Computed values

Compound & Symmetry & Case & Functional & Result & experiment \\
\hline
HgCr2Se4 & I41/amd & Al substituting for Hg, 1 in 4 & PET-OMat-S (machine-learned potential) & substitution energy -1.24 eV & - \\
ScZrS & P4/nmm & (100) surface, 7.2 Å film & SG4 & density of states within about 0.2 eV of the Fermi level 1.229 states/eV per atom & - \\
Ga2AlN3 & P3m1 & - & HSEsol & calculated widest gap near the Fermi level 3.699 eV; calculated gap between filled and empty levels 3.699 eV & Ga2AlN3 (alloy, P63mc): band gap 4.09 eV (film, photoluminescence peak) \\
MoCa$_2$N$_3$ & P-1 & substitutional sulfur impurity at the nitrogen site (site 2 of 3), 1 of 18 replaced & PET-OMAD-S (machine-learned potential) & substitution energy 0.23 eV & - \\
Ba$_3$SiI$_2$ & Fddd & substitutional tin impurity at the silicon site, 1 of 4 replaced & DFT-HSE06 & calculated widest gap near the Fermi level 0.662 eV; calculated gap between filled and empty levels 0.662 eV & - \\
IrAsTe & - & (010) thin film, thickness of about 12 Å, with substitution of the outermost Te by Se & OFR2 & electron affinity 4.51 eV & - \\
In$_2$Ir(110) surface & Fm-3m & film thickness 4.5 Å & DFT (LDA) & density of states within about 0.2 eV of the Fermi level 0.603 states/eV per atom & - \\
delta-Pd2Al3 & P-3m1 & Nb substituting for Pd, 1 in 18 & r2SCAN+SOC & density of states within about 0.4 eV of the Fermi level 0.306 states/eV per atom & - \\